Simulation summary

We ran HSE06@PBE on a sheet of Zr2S3Se and found that its computed minimum vertical band gap is 1.912 eV.

We ran DFT-PBEsol on Pb2HfTiO6 [Pmm2, No. 25] (remark: doubtful) and found that its hole effective mass (harmonic mean over directions) is 0.505 m₀.

When Ba4HfO6 [R-3c, No. 167] (uniaxial strain ∥ [0001]: +1.5%, transverse dimensions constant) is calculated with DFT-PBEsol, the σ (uniaxial, tension positive) is 2.839 GPa.

When hexagonal Rb3Sb [P63/mmc, No. 194] is calculated with PBE0@PBE, the computed minimum vertical band gap is 1.423 eV. In the lab, Rb3Sb (β, Fm-3m) shows a band gap of 1.0 eV.

We ran DFT-PBE on Mg2Cd2TeSe3 [R3m, No. 160] and found that its hole effective mass (harmonic mean over directions) is 0.409 m₀.

We ran MS2 on MoSnSe4 [Imma, No. 74] and found that its density of states within about 0.4 eV of the Fermi energy is 0.514 states/eV per atom.

We ran DFT-PBEsol on Li2BiNbO6 [R-3, No. 148] and found that its computed minimum vertical band gap is 1.527 eV.

When rutile GeO2 [P42/mnm] (-0.8% uniaxial strain along [100]) is calculated with DFT-PBE (remark: without LO-TO splitting), the highest optical phonon frequency at Γ is 790 1/cm. When unstrained GeO2 (rutile-type, P42/mnm) is measured, the highest zone-centre phonon is 873 cm⁻¹ (300 K, micro-Raman spectroscopy).

We ran PBE+U on EuB2TiO6 [R-3, No. 148] and found that its formation energy per atom is -3.2 eV per atom.

We ran TPSS on L12-ordered Cu3Ag (-1% isotropic strain within the (001) plane) (remark: doubtful) and found that its mean magnitude of the group velocity on the Fermi surface is 8.602 10⁵ m/s.

When Heusler LiNi2Sn (-1% isotropic strain within the (110) plane) is calculated with DFT-PBE, the ρ is 7.526 g/cm³, the mean nearest-neighbor separation is 2.572 angstrom, the shortest Ni nearest-neighbour distance is 2.568 angstrom, the longest center-to-vertex distance in the Ni coordination polyhedron is 2.617 angstrom and the lattice strain perpendicular to the (110) planes is 0.841 %.

We ran rev-vdW-DF2 on graphite (C) [P63/mmc] (-1% biaxial strain in the (0001) plane) and found that its lattice strain perpendicular to the (0001) planes is -0.205 %.

We ran DFT-PBE on TaMoCo3Ni3 [Pm, No. 6] (-0.75% isotropic strain within the (001) plane) and found that its average volume per atom is 12 Å³/atom.

When a sheet of NiClI (+0.5% biaxial strain in its plane) is calculated with vdW-DF2 (remark: doubtful), the electron affinity is 6.2 eV.

When HfZr3O8 [P-4m2, No. 115] is calculated with MACE-MPA-0 (machine-learned potential), the average volume per atom is 12 Å³/atom.

When MoReS2Se2 [P3m1] is calculated with PBE+D3(BJ), the density of states within about 0.4 eV of the Fermi energy is 0.423 states/eV per atom.

When SnGeSi [C2/m] is calculated with PET-OMat-S (machine-learned potential), the formation energy per atom is 0.1 eV per atom.

We ran PET-OMat-S (machine-learned potential) on TlInTi2S6 [Pmm2, No. 25] (remark: doubtful: it relaxed to a cell whose proportions differ from the given one's by over 8%) and found that its Voigt–Reuss–Hill shear modulus is 8.14 GPa and its Young's modulus (Voigt–Reuss–Hill average) is 19.87 GPa.

When CsKF2 [R-3m] (at 2 GPa) is calculated with DFT-PBEsol, the Voigt–Reuss–Hill shear modulus is 15.89 GPa, the Young's modulus (Voigt–Reuss–Hill average) is 41.90 GPa, the stiffness matrix element C11 is 58.18 GPa, the stiffness matrix element C12 is 24.66 GPa and the stiffness matrix element C13 is 31.77 GPa.

When GeBr4 [P-43m, No. 215] is calculated with r2SCAN+D3(BJ), the average volume per atom is 36 Å³/atom. As measured, GeBr4 (P21/c) has a volume of 34.68 Å³/atom (93 K, diffraction).

We ran MACE-MPA-0 (machine-learned potential) on BaSrTi2O6 [I4mm, No. 107] and found that its average volume per atom is 13 Å³/atom.

When RuAsP [Pmn21, No. 31] is calculated with PET-MAD-S 1.6+D3(BJ) (machine-learned potential), the average volume per atom is 15 Å³/atom.

When Al2PBi [P3m1, No. 156] is calculated with DFT-PBEsol, the average volume per atom is 26 Å³/atom.

We ran HSE06@PBE on β-Si3N4 [P63/m, No. 176] (+1.2% isotropic strain within the (0001) plane) and found that its computed minimum vertical band gap is 6.115 eV. In the lab, unstrained Si3N4 (Fd-3m) shows a band gap of 5.05 eV.